{"formula": "MgHfAs₂", "case": "(11-20)-cut slab, ≈8-Å-thick layer with the outermost As substituted by P, indices in the ordered crystal's lattice basis", "xc": "DFT-LDA", "computed band gap [eV]": 0.00}
{"formula": "Ca3MgN", "sg": "Pm-3m", "case": "Bi substituting for Mg, 1 in 8", "xc": "r2SCAN meta-GGA", "lattice constant a [Å]": 4.986, "mean distance from the doped site to its 12 nearest neighbours [Å]": 3.495, "change in volume per atom [%]": -0.867}
{"formula": "Mg₂IrSi₂", "sg": "P4/mbm, no. 127", "case": "(1 0 0)-oriented surface, 6.2 Å thin film", "xc": "MS1", "work function [eV]": 3.51}
{"formula": "SrTeO₄ (strontium tellurate)", "sg": "C2/c, no. 15", "xc": "N12", "volume [Å³ per atom]": 14.2, "measured": "SrTeO4 (Pbcn): volume 15.40 Å³/atom (295 K, diffraction)"}
{"formula": "MgBeSi₂As₄", "sg": "I-4, no. 82", "xc": "HSE06 hybrid DFT", "computed widest gap near the Fermi level [eV]": 1.839, "computed gap between filled and empty levels [eV]": 1.839}
{"formula": "LaPdIn₂", "case": "(001)-cut slab, ca. 11 Å thick, outermost indium exchanged for cadmium", "xc": "r2SCAN meta-GGA", "remark": "doubtful", "density of states within about 0.2 eV of the Fermi level [states/eV per atom]": 0.651}
{"formula": "In₂BPAs₂", "sg": "Imm2, no. 44", "xc": "r2SCAN meta-GGA", "computed band gap [eV]": 0.00}
{"formula": "Ca₂N (dicalcium nitride)", "case": "(11-20)-cut slab, ca. 7 Å thick, outermost calcium exchanged for magnesium", "xc": "rev-vdW-DF2", "computed band gap [eV]": 0.00}
{"formula": "Ag₂HgSnS₄", "sg": "Pmn2₁, no. 31", "case": "vanadium atom occupying a Sn lattice site, 1 out of 4", "xc": "HSE06 hybrid DFT", "remark": "doubtful: it includes the strain energy of another functional's geometry", "substitution energy [eV]": -1.31}
{"formula": "Yb₆O₆SeS₂", "sg": "P-31m, no. 162", "xc": "HSE06 hybrid DFT", "remark": "doubtful: two programs disagree under PBEsol; 4f levels left out", "computed band gap [eV]": 3.71}
{"formula": "MgSbSe2Br", "case": "(110) film, about 11 Å thick (on the ordered crystal's own axes), with I for the outermost Br", "xc": "r2SCAN meta-GGA", "electron affinity [eV]": 4.18}
{"formula": "RhSn₂", "sg": "I4/mcm, no. 140", "case": "(1 0 1)-oriented surface, 6.4 Å thin film", "xc": "r2SCAN+SOC", "work function [eV]": 4.39}